formula & space group & system & method & calculated E$_{gap}$ [eV] & experimental value \\
\hline
Pt3Ni2Ag & P4/mmm & - & GGA-PBEsol & 0.00 & - \\
CoCuPd$_{8}$ & Cmmm, #65 & pressurized to 9 GPa & r²SCAN & 0.00 & - \\
CaZn & Pm$\bar{3}$m, #221 & - & r²SCAN & 0.00 & - \\
antiperovskite CFe$_{3}$Zn & - & - & HISS & 0.00 & - \\
Cu$_{3}$Ni & Pmm2, #25 & - & HSEsol & 0.00 & Cu0.75Ni0.25 (alloy, Fm-3m): band gap = 0 eV (metallic, no gap) \\
GaGeInTe$_{3}$ & I4mm, #107 & biaxial ε$_{∥}$ = +1%, (100) plane & LDA & 0.00 & - \\
BaF$_{6}$Re & R$\bar{3}$, #148 & - & HSE & 4.09 & - \\
CsF$_{7}$Lu$_{2}$ & Cmmm, #65 & - & HSE & 8.77 & - \\
LaNaSSe & C2/m, #12 & - & r2SCAN+D3(BJ)-ATM & 2.63 & - \\
Ir$_{2}$RhTa & P4/mmm, #123 & - & MS-PBEl & 0.00 & - \\
Al$_{2}$CuGaLa & I4mm, #107 & biaxial ε$_{∥}$ = -3%, (001) plane & HSE & 0.00 & - \\
Co$_{2}$NiTi & Cmmm, #65 & - & PBEsol+DMFT & 0.00 & - \\
Rb5NaS2Te & P4/mmm & - & r²SCAN & 2.08 & - \\
LiIO3 & P63 & +0.8% biaxial strain in the (0001) plane & r²SCAN & 4.29 & unstrained LiIO3 (P63): band gap = 4.0 eV (298 K) \\
GePb$_{2}$SSe$_{2}$ & Imm2, #44 & - & mBEEF & 0.70 & - \\
4H-zinc sulfide & P6$_{3}$mc, #186 & pressurized to 7.5 GPa & HSE & 3.68 & ZnS (4H, P63mc) at ambient pressure: band gap = 3.85 eV \\
AsB$_{3}$PSb & Imm2, #44 & pressurized to 6 GPa & HSE & 1.17 & - \\
NaAlSbH & P63mc & - & DD-PBE0 & 2.37 & - \\
ordered Sn$_{0.25}$Si$_{0.375}$Ge$_{0.375}$ & Pm, #6 & +1% [001] uniaxial strain & ωB97X & 4.97 & - \\
MgHg2SeTe2 & P3m1 & on the lattice of CdHg2SeTe2 & HSE & 0.28 & - \\
Cl$_{2}$Cs$_{2}$F$_{4}$Pt & I4/mmm, #139 & - & DD-RSH-CAM & 6.08 & - \\
AsBaFe$_{2}$P & Fmm2, #42 & - & PBEsol+DMFT & 0.00 & - \\
NiPt & P4/mmm, #123 & lattice fixed to that of RuPt & r2SCAN+SOC & 0.00 & unstrained Pt0.5Ni0.5 (alloy, disordered fcc, Fm-3m): band gap = 0 eV (a metal, no gap) \\
B19 NbPt & - & -1.6% [001] uniaxial strain & HSE & 0.00 & unstrained NbPt (phase not stated): band gap = 0 eV (a metal, no gap) \\
Cd3S2Te & Imm2 & - & HSE & 1.41 & - \\
ordered RbNa$_{0.5}$Li$_{0.5}$Se & P$\bar{4}$m2, #115 & lattice fixed to that of Cs$_{2}$NaLiSe$_{2}$ & evGW@r2SCAN & 4.28 & - \\
Ti2Pt2GeSi & R3m & -1.5% uniaxial strain along [0001] & GLLB-SC & 1.36 & - \\
BN$_{3}$Ti$_{4}$ & Pm$\bar{3}$m, #221 & - & LDA & 0.00 & - \\
Ca2IrH5 & I4mm & - & N12-SX & 1.64 & - \\
W & Pm-3n & +1% uniaxial strain along [110] & HSEsol+SOC & 0.00 & unstrained W (β, Pm-3n): band gap = 0 eV (a metal, no gap) \\
Co2AlNi2 & C2/m & - & PBEsol+SOC & 0.00 & - \\
Sr2SnO4 & Cmce & -3% biaxial strain in the (100) plane, other dimensions held & mBEEF & 4.13 & unstrained Sr2SnO4 (Cmce): optical gap = 4.6 eV (roughly, at an unstated temperature, by optical absorption) \\